Q: What does PBEsol give for NiAg [R-3m, #166]?
A: The N(E) within ~0.2 eV of EF is 0.988 states/eV per atom, the average electron speed at the Fermi level is 3.187 10⁵ m/s, the spin polarization P close to the Fermi level is -41.46 % and the largest atomic spin magnetic moment is 0.234 Bohr magnetons.

Task: estimate the PBE+D3(BJ) result for ordered ZnGe₀.₅Si₀.₅N₂ [Pc, #7].
Answer: CBM effective mass 0.27 m0

Task: estimate the LDA result for TaW₂MoS₈ [Pmm2, #25] (uniaxial strain ε = -1% along [100]).
Answer: N(E) within ~0.4 eV of EF 0.272 states/eV per atom, strain energy 1.232 meV per atom and uniaxial stress (tension positive) -2.412 GPa

Task: estimate the PBEsol result for Cs₆CuAgO₂ [P-6m2, #187] (under biaxial strain of -1.5% in the (0001) plane) (remark: doubtful).
Answer: reciprocal of the direction-averaged inverse hole effective mass 1.082 m0

Q: What does PBE give for RhCo₃ [Cmmm, #65] ([001], [010] shear strain component = +3%)?
A: The net magnetic moment μ is 1.4 μB/atom.

Q: What does MACE-MPA-0 (machine-learned potential) give for ordered SnHf₀.₅Zr₀.₅O₃ [P4/mmm, #123]?
A: The volume per atom is 14 Å³/atom.

Task: estimate the PBEsol result for a free-standing 2D crystal of PbO (lead(II) oxide) (uniaxial ε = +1% along the shortest lattice translation) (remark: without LO-TO splitting).
Answer: highest optical phonon frequency at Γ 514 1/cm

Q: What does PBE give for ordered NiGe₀.₅Si₀.₅ [Pmc2₁, #26]?
A: The volume per atom is 13 Å³/atom.

Task: estimate the PBE+D3(BJ) result for Si5C3 [R3m] (at 2 GPa).
Answer: a-axis lattice constant 2.705 Å, lattice constant c 42.12 Å, D_calc 3.292 g/cm3, average nearest-neighbour interatomic distance 1.874 Å, distance from silicon to the closest atom in its first coordination shell 1.760 Å and distance from Si to its farthest first-shell neighbor 2.764 Å

Q: What does PBE give for ordered ZnS₀.₅Se₀.₅ [P6₃mc, #186]?
A: The a-axis lattice constant is 3.950 Å, the lattice constant c is 12.95 Å, the D_calc is 4.591 g/cm3, the average nearest-neighbour interatomic distance is 2.388 Å, the distance from sulfur to the closest atom in its first coordination shell is 2.354 Å and the distance from S to its farthest first-shell neighbor is 2.396 Å.

Task: estimate the PBE result for ZrO₂ (zirconia) [P4₂/nmc, #137] (under biaxial strain of -0.75% in the (110) plane).
Answer: strain energy 1.688 meV per atom and mean in-plane stress σ∥ (positive = tensile) -2.806 GPa

Task: estimate the PBEsol result for ordered NaBr₀.₇₅Cl₀.₂₅ [Pm-3m, #221] (under 0.5 GPa pressure).
Answer: reciprocal of the direction-averaged inverse hole effective mass 0.991 m0

Q: What does GW (G0W0@PBE) give for ordered Hf₀.₅Zr₀.₅O₂ [P-4m2, #115] (under biaxial strain of +1.5% in the (001) plane)?
A: The calculated bandgap is 5.6 eV.

Task: estimate the PBEsol result for CrN [P-6m2] (on the lattice of MoN).
Answer: N(E) within ~0.2 eV of EF 0.882 states/eV per atom, average electron speed at the Fermi level 2.731 10⁵ m/s, spin polarization P close to the Fermi level -7.54 % and largest atomic spin magnetic moment 0.291 Bohr magnetons
As measured, unstrained CrN (orthorhombic antiferromagnetic, Pnma) has an ordered moment of 2.36 μB (for Cr, neutron diffraction).

Q: What does RPBE give for Ta₅Si₃ (pentatantalum trisilicide) [P6₃/mcm, #193] (same cell size and shape as Mo₅Si₃)?
A: The calculated bandgap is 0.0 eV.
In the lab, unstrained Ta5Si3 (hexagonal, P63/mcm) shows a band gap of 0 eV (metallic, no gap).

Q: What does r2SCAN give for AgCrSe₂ (silver chromium diselenide) [R-3m, #166]?
A: The largest atomic spin magnetic moment is 3.197 Bohr magnetons.
In the lab, AgCrSe2 (layered R3m, ordered Ag) shows an ordered moment of 2.58 μB (for Cr, 1.5 K, neutron powder diffraction).

Task: estimate the LDA result for PbZnSSe [P3m1, #156] (ε = +3% along [0001], all other strain components zero).
Answer: strain energy 1.066 meV per atom and uniaxial stress (tension positive) 0.453 GPa

Task: estimate the PBEsol result for Sc2AlN3 [Immm] (remark: doubtful).
Answer: CBM effective mass 0.31 m0

Q: What does PET-OMat-S (machine-learned potential) give for A15 Cr3Pt [Pm-3n] (started as P42/mmc)?
A: The volume per atom is 13 Å³/atom.
In the lab, Cr3Pt (Pm-3n) shows a volume of 13.08 Å³/atom (diffraction).

Task: estimate the revPBE result for a free-standing 2D crystal of VTe₂ (vanadium ditelluride) (same cell size and shape as MoTe₂).
Answer: largest atomic spin magnetic moment 0.948 Bohr magnetons

Q: What does r2SCAN give for cubic BaTiO3 [Pm-3m]?
A: The CBM effective mass is 0.62 m0.
In experiments on BaTiO3 (P4mm), the electron mass is 6.5 m_e.

Task: estimate the PBEsol result for TaMoN₂ [P-3m1, #164].
Answer: N(E) within ~0.2 eV of EF 0.383 states/eV per atom and average electron speed at the Fermi level 6.292 10⁵ m/s

Task: estimate the PBE result for Nb₅Ga₁₃ [Cmmm, #65] (uniaxial strain ε = -3% along [001]).
Answer: volume per atom 16 Å³/atom
As measured, unstrained Nb5Ga13 (Cmmm) has a volume of 15.99 Å³/atom (diffraction).

Task: estimate the PBEsol result for a free-standing 2D crystal of ordered ZrTa₀.₅Nb₀.₅S₂Se₂ (biaxial strain ε∥ = +0.75%).
Answer: calculated bandgap 0.0 eV

Task: estimate the r2SCAN result for InGa₂N₃ [Imm2, #44].
Answer: lowest zone-center optical phonon frequency (negative if imaginary) 129.4 1/cm

Q: What does r2SCAN+D3(BJ) give for ordered Ga₀.₅Al₀.₅P [Cm, #8]?
A: The volume per atom is 20 Å³/atom.

Task: estimate the r2SCAN result for Fe₃AlC [Pm-3m, #221] (same cell size and shape as Ti₃AlC).
Answer: N(E) within ~0.2 eV of EF 1.021 states/eV per atom, spin polarization P close to the Fermi level -65.48 % and largest atomic spin magnetic moment 2.834 Bohr magnetons

Task: estimate the rev-vdW-DF2 result for ZrSn₂S₃Se₃ [P3m1, #156].
Answer: D_calc 4.993 g/cm3, average nearest-neighbour interatomic distance 2.644 Å, a-axis lattice constant 3.750 Å, lattice constant c 18.07 Å and mean distance d_avg of the 6 nearest atoms from the Zr site 2.639 Å

Task: estimate the GFN1-xTB (tight binding) result for ordered In₀.₁Ga₀.₁Al₀.₈P [Cm, #8].
Answer: lowest zone-center optical phonon frequency (negative if imaginary) 54.31 1/cm

Task: estimate the LDA result for InN [F-43m] (-4.5% biaxial strain in the (001) plane, other dimensions held).
Answer: lowest zone-center optical phonon frequency (negative if imaginary) 529.7 1/cm

Task: estimate the PBE result for GeSi2O6 [C2] (remark: doubtful).
Answer: reciprocal of the direction-averaged inverse hole effective mass 3.528 m0

Q: What does PBE give for Er₃Mn₄Si₄ [Immm, #71]?
A: The a-axis lattice constant is 4.021 Å, the unit-cell parameter b is 6.804 Å and the lattice constant c is 13.36 Å.